Simulation summary

1. ZrSiC2 [P3m1]: PET-OMAD-S (machine-learned potential) formation energy 0.0 eV atom⁻¹
2. MoSeTe, 2D slab, +1.2% in-plane biaxial strain: PBE theoretical band-gap energy 1.2 eV
3. rhombohedral In₃AlN₄ [R3m, no. 160], +1.6% biaxial strain parallel to (0001): PBE unit-cell edge length a 3.508 Å, cell length c 33.83 Å, mass per unit volume 5.906 g/cm³, mean nearest-neighbour distance 2.086 Å, shortest center-to-vertex distance in the Al coordination polyhedron 1.878 Å, longest Al–neighbour distance in the first coordination sphere 2.090 Å
4. trigonal W₃MoS₂Se₆ [P3m1, no. 156], -0.8% biaxial strain parallel to (0001): PBE+D3(BJ) unit-cell edge length a 3.221 Å, cell length c 25.29 Å, mass per unit volume 8.661 g/cm³, mean nearest-neighbour distance 2.488 Å, shortest center-to-vertex distance in the Mo coordination polyhedron 2.407 Å, longest Mo–neighbour distance in the first coordination sphere 2.524 Å
5. monoclinic SnGeO₄ [P2₁/c, no. 14], -0.5% biaxial strain parallel to (001): rigid-ion Morse (force field) atomic volume 11 Å³/atom
6. tetragonal copper(I) chloride [P4/nmm, no. 129]: LDA atomic volume 17 Å³/atom [experimental value: CuCl (P63mc): volume = 21.25 Å³/atom (diffraction)]
7. CdPSe3, sheet, +4% biaxial strain in its plane: r²SCAN valence band maximum below the vacuum level 6.1 eV
8. Mo4S3Se3Te2 [Pm]: HSE06 theoretical lowest direct band-gap energy E_dir 1.475 eV
9. cubic tungsten disulfide [Fd3̄m, no. 227]: WC density of electronic states g(E) within roughly 0.4 eV on either side of the Fermi level 0.473 states/eV per atom
10. orthorhombic MgZn₂O₃ [Imm2, no. 44], uniaxial strain ε = +2% along [010]: HSE06@PBE theoretical band-gap energy 3.1 eV [experimental value: MgZn2O3 (alloy, P63mc): band gap = 3.99 eV (film, optical transmission)]
11. rhombohedral lithium niobate [R3m, no. 160]: PET-MAD-S 1.6 (machine-learned potential) atomic volume 12 Å³/atom [experimental value: LiNbO3 (R3c): volume = 10.62 Å³/atom (300 K, diffraction)]
12. antimony telluride, 2D slab, -0.5% in-plane biaxial strain: PET-OMAD-S+D3(BJ) (machine-learned potential) E_strain 0.251 meV per atom, mean in-plane 2D stress (positive = tensile) -0.270 N/m
13. rhombohedral In₂Ga₃N₅ [R3m, no. 160], -1% biaxial strain parallel to (0001): SevenNet-l3i5+D3(BJ) (machine-learned potential) atomic volume 13 Å³/atom
14. Ga2SeS [R3m]: PBEsol+D3(BJ) formation energy -0.6 eV atom⁻¹
15. trigonal Ta₂TiC₃ [P3̄m1, no. 164], uniaxial strain ε = +1.5% along [0001]: PBEsol atomic volume 11 Å³/atom
16. cubic nickel chromite [Fd3̄m, no. 227]: LDA theoretical band-gap energy 0.0 eV [experimental value: optical gap = 1.8 eV (spinel, ceramic, 298 K, UV-Vis absorption)]